C13H18N2O7 (P1): calculated and measured properties

Volume
- calculated, r2SCAN+rVV10: 8.58 Å³/atom
- experiment: 9.02 Å³/atom (diffraction)